{"formula": "cubic Co", "sg": "#225", "experimental value": "Young's modulus 199.7 GPa (β (fcc), 298 K), C11 225 GPa (298 K); Co (P63/mmc): shear modulus 76.532 GPa", "xc": "DFT (PBE)", "density of states at the Fermi level [states/eV per atom]": 1.243, "mean Fermi velocity [10⁵ m/s]": 3.646, "spin polarisation near the Fermi level [%]": -75.47, "shear modulus (Hill average) [GPa]": 101.5, "Young's modulus (Hill average) [GPa]": 263.0, "elastic constant C11 [GPa]": 292.7}
{"formula": "orthorhombic NiPtGe2", "sg": "#31", "xc": "DFT (PBE)", "density of states at the Fermi level [states/eV per atom]": 0.323}
{"formula": "tetragonal FePbO2", "sg": "#123", "xc": "DFT (PBEsol)", "density of states at the Fermi level [states/eV per atom]": 1.114, "mean Fermi velocity [10⁵ m/s]": 1.609, "spin polarisation near the Fermi level [%]": -88.01, "shear modulus (Hill average) [GPa]": 38.09, "Young's modulus (Hill average) [GPa]": 103.5, "elastic constant C11 [GPa]": 163.7}
{"formula": "hexagonal MoNbS2Se2", "sg": "#187", "case": "pressurized to 6 GPa", "xc": "PBE+D3(BJ)", "density of states at the Fermi level [states/eV per atom]": 0.537}
{"formula": "SnReS2Se2", "sg": "P3m1", "case": "-3% uniaxial strain along [11-20]", "xc": "DFT (LDA)", "density of states at the Fermi level [states/eV per atom]": 0.479}
{"formula": "tetragonal Au4CsSe3", "sg": "#123", "xc": "DFT (PBEsol)", "density of states at the Fermi level [states/eV per atom]": 0.370}
{"formula": "orthorhombic CuGeAlAs2", "sg": "#47", "xc": "DFT (LDA)", "remark": "doubtful", "density of states at the Fermi level [states/eV per atom]": 0.423}
{"formula": "monoclinic RhRu", "sg": "#10", "case": "(010)-plane biaxial strain: +1.5%", "xc": "rev-vdW-DF2", "density of states at the Fermi level [states/eV per atom]": 1.155}
{"formula": "trigonal Sn2GeTe3S2Se", "sg": "#156", "xc": "PBE+D3(BJ)", "density of states at the Fermi level [states/eV per atom]": 0.480}
{"formula": "Y6GaC2Pb", "sg": "P4/mmm", "xc": "revPBE", "density of states at the Fermi level [states/eV per atom]": 0.316}
{"formula": "rhombohedral AlTlNP", "sg": "#160", "case": "pressurized to 3 GPa", "xc": "r²SCAN+D3(BJ)", "density of states at the Fermi level [states/eV per atom]": 0.276}
{"formula": "tetragonal GaAs", "sg": "#107", "case": "pressurized to 1.5 GPa", "xc": "optB88-vdW", "density of states at the Fermi level [states/eV per atom]": 0.455, "mean Fermi velocity [10⁵ m/s]": 7.918}
{"formula": "orthorhombic PdPtGeSi", "sg": "#31", "xc": "r²SCAN+rVV10", "density of states at the Fermi level [states/eV per atom]": 0.268}
{"formula": "monoclinic Cd4Pt3", "sg": "#12", "xc": "DFT (r2SCAN)", "density of states at the Fermi level [states/eV per atom]": 0.387}
{"formula": "trigonal NbZrN2", "sg": "#156", "xc": "rSCAN", "density of states at the Fermi level [states/eV per atom]": 0.754, "mean Fermi velocity [10⁵ m/s]": 2.769}
{"formula": "hexagonal TaSTe", "sg": "#187", "xc": "DFT (LDA)", "density of states at the Fermi level [states/eV per atom]": 1.395}